TiNbCo6 (P4/mmm, no. 123), -1% uniaxial strain along [001] / SevenNet-0 (machine-learned potential) / volume 11.8 Å³/atom
Fe4TiGeO8 (I-4m2) / PBE+U / volume 11.3 Å³/atom
Ni2MnFe (P4/mmm, no. 123) / DFT (PBE) / volume 11.8 Å³/atom
ordered Hg0.8Zn0.2S (R3m, no. 160) / Stillinger-Weber (force field) / volume 23.9 Å³/atom
ferroelectric orthorhombic HfO2 / DFT (r2SCAN) / volume 11.0 Å³/atom; vs experiment: HfO2 (P21/c): volume = 11.53 Å³/atom (diffraction)
MoIrSe4 (P2/m) / rVV10 / volume 21.7 Å³/atom
Ag3Bi (Pmm2, no. 25) / DFT (r2SCAN) / volume 20.9 Å³/atom
Ba3LaPb2 (Immm, no. 71) / DFT (PBE) / volume 43.7 Å³/atom
Mg2SiO4 (Fd-3m), -2.4% uniaxial strain along [110] / DFT (LDA) / volume 9.1 Å³/atom; vs experiment: unstrained Mg2SiO4 (Fd-3m): volume = 9.36 Å³/atom (diffraction)
TaPbSe2 (P-6m2, no. 187) / DFT (r2SCAN) / volume 24.5 Å³/atom; vs experiment: volume = 23.96 Å³/atom (diffraction)
Hf3AuZn2 (P-3m1, no. 164), +2% uniaxial strain along [0001] / PET-MAD-S 1.6 (machine-learned potential) / volume 18.3 Å³/atom
GeSi2N4 (Cc, no. 9), -0.5% uniaxial strain along [010] / DFT (PBE) / volume 10.3 Å³/atom
Y2PtZn (P4/mmm, no. 123) / DFT (PBE) / volume 22.2 Å³/atom
Zr3NbC4 (R-3m, no. 166), +2% biaxial strain in the (0001) plane / DFT (PBEsol) / volume 12.6 Å³/atom
YScAlN3 (P3m1, no. 156) / DFT (PBEsol) / volume 11.2 Å³/atom
MoAlGe (P3212, no. 153), +1.2% biaxial strain in the (0001) plane / CHGNet 0.3.0 (machine-learned potential) / volume 15.4 Å³/atom
Co4TlGaO7 (P63/mmc) / PBE+U / volume 12.6 Å³/atom
Ta3NbC2N2 (P3m1) / PET-OMat-S (machine-learned potential) / volume 13.8 Å³/atom
Pb4SSeTe2 (R3m, no. 160), +2% biaxial strain in the (0001) plane / SevenNet-0 (machine-learned potential) / volume 32.4 Å³/atom
GaYSb2 (P3m1) / DFT (PBE) / volume 36.2 Å³/atom
Pb4Ga (I4/mmm) / PET-MAD-S 1.6 (machine-learned potential) / volume 29.0 Å³/atom
Mg2SnGeO6 (R3, no. 146) / DFT (PBE) / volume 10.9 Å³/atom
Cr2MnAs3 (P-3m1, no. 164) / SevenNet-0 (machine-learned potential) / volume 16.1 Å³/atom
ordered Ga0.75Al0.25N (P3m1, no. 156), +3% biaxial strain in the (0001) plane / GFN1-xTB (tight binding) / volume 13.4 Å³/atom
ScN (P63/mmc), started as NiAs type / MACE-MPA-0 (machine-learned potential) / volume 12.0 Å³/atom; vs experiment: ScN (Fm-3m): volume = 11.46 Å³/atom (diffraction)
AlBP2 (P-3m1) / PBE+D3(BJ) / volume 14.2 Å³/atom
TiNbN2 (P-6m2, no. 187), +1% uniaxial strain along [0001] / optB88-vdW / volume 10.3 Å³/atom
vacancy-ordered double perovskite Rb2TiCl6 (Fm-3m, no. 225) / PET-MAD-S 1.6 (machine-learned potential) / volume 27.9 Å³/atom; vs experiment: volume = 27.13 Å³/atom (diffraction)
NaInO2 (R-3m, no. 166), +0.8% biaxial strain in the (0001) plane / DFT (PBEsol) / volume 12.6 Å³/atom
ordered CdSe0.25Te0.75 (R3m, no. 160), at 6 GPa / DFT (PBEsol) / volume 29.6 Å³/atom
Zr3Ni5Si8 (Pmm2), at 2 GPa / DFT (PBE) / volume 13.9 Å³/atom
L10 PtFe, -4.5% biaxial strain in the (110) plane / MEAM (force field) (remark: not the ground state) / volume 12.9 Å³/atom; vs experiment: unstrained PtFe (P4/mmm): volume = 13.70 Å³/atom (diffraction)